Computed values

We ran PBEsol on a freestanding sheet of titanium(III) bromide (TiBr₃) (+1.5% uniaxial strain along the shortest lattice vector, other dimensions fixed) and found that its net spin moment is 0.25 μB per atom.

We ran PBEsol on lutetium nickel borocarbide (LuNi₂B₂C) in I4/mmm (+1.2% (110) biaxial strain) and found that its near-Fermi-level density of states (DOS, window half-width ≈ 0.2 eV) is 0.488 states/eV per atom, its energy difference ΔE with respect to the unstrained lattice is 3.812 meV per atom and its mean in-plane stress σ_∥ (positive = tensile) is 5.091 GPa.

We ran PBEsol on a freestanding sheet of Fe₂PCl and found that its mean NN distance is 2.312 Å, its vertical distance between the top and bottom atoms is 3.196 Å, its lattice parameter along the a axis is 3.427 Å and its average nearest-neighbor distance at the 4-coordinate P site is 2.280 Å.

We ran PBEsol on SrHgBr₃ in R3c and found that its formation energy from the elements is -1.41 eV per atom.

When PdNiSi₂ in P2₁/m (-0.75% (001) biaxial strain) is calculated with PBE, the average volume per atom is 13.6 A^3/atom.

When vacancy-ordered double perovskite dipotassium hexabromoplatinate in Fm3̄m is calculated with r²SCAN+rVV10, the electron effective mass m* is 0.51 m_0.

When diniobium pentoxide (Nb₂O₅) in Pbam (pressure: 10 GPa) is calculated with PW91, the directionally averaged hole effective mass (harmonic mean) is 1.698 m_0.

When a freestanding sheet of ordered MoSe₀.₅S₁.₅ is calculated with CHGNet 0.3.0 (machine-learned potential) (remark: without LO-TO splitting), the maximum zone-center phonon frequency (no LO-TO splitting) is 402 cm⁻¹.

We ran PBEsol on Chevrel-phase Mo₆InSe₈ in R3̄ (+2% (0001) biaxial strain) (remark: doubtful) and found that its strain perpendicular to the (0001) plane is -1.243 %.

We ran PBE on RuMnGa2 in P4/mmm (at 6 GPa) and found that its near-Fermi-level density of states (DOS, window half-width ≈ 0.2 eV) is 0.542 states/eV per atom, its ⟨v_F⟩ is 3.895 10⁵ m/s and its spin polarization around the Fermi energy is -34.34 %.

When Ta2NbN3 in P-62m is calculated with revPBE, the theoretical energy gap is 0.00 eV.

When Fe₃Co₂Ni in P3̄m1 (+2.25% (0001) biaxial strain) is calculated with PBEsol, the strain perpendicular to the (0001) plane is -1.246 %.

When Ta2O5 in I4/mmm is calculated with LDA (remark: doubtful: it includes the strain energy of another functional's geometry), the structural energy difference relative to the Pmmn form is 182.8 meV per atom.

When RuFeTe4 in P2/m is calculated with PBE (remark: doubtful: so small a gap may close between the k-points), the theoretical energy gap is 0.08 eV.

When unstrained AsI3 (R-3) is measured, the volume is 40.19 Å³/atom (diffraction). We ran PET-MAD-S 1.6+D3(BJ) (machine-learned potential) on arsenous iodide (AsI₃) in R3̄ (uniaxial strain ∥ [11̄00]: +2%) and found that its average volume per atom is 38.6 A^3/atom.

When Ti3SiO8 in Cmmm is calculated with HSE06, the theoretical energy gap is 3.11 eV.

When ordered InAs₀.₅Sb₀.₅ in P3m1 is calculated with r2SCAN, the lattice parameter along the a axis is 4.481 Å, the length of lattice vector c is 21.97 Å, the volumetric mass density is 5.560 g/cc and the mean NN distance is 2.705 Å.

We ran mBJ on Ca₃ZnS₄ in Pm3̄m (remark: doubtful) and found that its directionally averaged hole effective mass (harmonic mean) is 0.547 m_0.

When AuAgSn2 in P3m1 is calculated with PW91, the theoretical energy gap is 0.00 eV.

When AsNbO₄ in Pna2₁ (uniaxial strain ∥ [001]: +1.6%) is calculated with MACE-MPA-0 (machine-learned potential), the energy difference ΔE with respect to the unstrained lattice is 1.379 meV per atom and the uniaxial stress (tension positive) is 1.890 GPa.

We ran PBEsol on rhombohedral elemental antimony in R3̄m (+2.4% (0001) biaxial strain) and found that its lowest optical phonon frequency at Γ (imaginary shown as negative) is 64.70 cm⁻¹.

In experiments on YNbO4 (C2/c) at ambient pressure, the volume is 12.22 Å³/atom (diffraction). When yttrium orthoniobate (YNbO₄) in P4̄m2 (pressure: 12 GPa) is calculated with PBEsol, the average volume per atom is 10.6 A^3/atom.

When ordered Hf₀.₂₅Zr₀.₅Ti₀.₂₅O₂ in P4̄2m is calculated with PBE, the formation energy from the elements is -3.35 eV per atom.

We ran r2SCAN on HfSSe in P3̄m1 (P3̄m1 ordering, 38% unlike pairs) (remark: doubtful: it includes the strain energy of another functional's geometry) and found that its formation energy from the elements is -1.69 eV per atom.